Computed values

[GGA-PBEsol] BaSrZr2O6 (space group Amm2, No. 38): atomic volume = 14.3 A^3/atom
[r²SCAN] Au3Ag2In2Sn3 (space group Pm, No. 6), pressurized to 6 GPa: atomic volume = 21.1 A^3/atom
[SevenNet-0 (machine-learned potential)] KScZr2O6 (space group Pmm2, No. 25): atomic volume = 14.7 A^3/atom
[MACE-MPA-0 (machine-learned potential)] ZnMn2Se4 (space group Fd-3m): atomic volume = 21.8 A^3/atom
[GGA-PBE] HfZr2TiN4 (space group Pmm2, No. 25): atomic volume = 11.4 A^3/atom
[SCAN] RbZn2BO3Cl2 (space group R32, No. 155): atomic volume = 21.5 A^3/atom
[PBE+D3(BJ)] HfZrTiN3 (space group P3m1, No. 156): atomic volume = 10.9 A^3/atom
[GGA-PBE] HfMoN2 (space group P-6m2, No. 187), (0001) biaxial strain, ε = -1.5%: atomic volume = 12.5 A^3/atom
[GGA-PBEsol] PtPdSi (space group F-43m, No. 216), (001) biaxial strain, ε = -1.5%: atomic volume = 15.1 A^3/atom
[GGA-PBEsol] InAl4P5 (space group R3m, No. 160), under uniaxial strain of -0.5% in the [0001] direction: atomic volume = 21.3 A^3/atom
[PBE+D3] cubic silver oxide: atomic volume = 18.7 A^3/atom [experimental value: volume = 17.50 Å³/atom (diffraction)]
[PBEsol+D3(BJ)] mercurous bromide (space group I4/mmm, No. 139) (remark: doubtful: it relaxed to a cell whose proportions differ from the given one's by over 8%): atomic volume = 25.0 A^3/atom [experimental value: volume = 30.00 Å³/atom (diffraction)]
[CHGNet 0.3.0 (machine-learned potential)] wurtzite GaP (space group P63mc), +2.4% uniaxial strain along [11-20]: atomic volume = 20.9 A^3/atom [experimental value: unstrained GaP (F-43m): volume = 20.24 Å³/atom (diffraction)]
[PBE+D3] Cd2STe (space group P3m1): atomic volume = 30.0 A^3/atom
[MACE-MPA-0 (machine-learned potential)] Hf2ZrNbO8 (space group Pmm2, No. 25), (010) biaxial strain, ε = +2.4%: atomic volume = 11.6 A^3/atom
[PET-OMAD-S (machine-learned potential)] Mg2AuAg (space group Fm-3m, No. 225), (111) biaxial strain, ε = +3%: atomic volume = 18.2 A^3/atom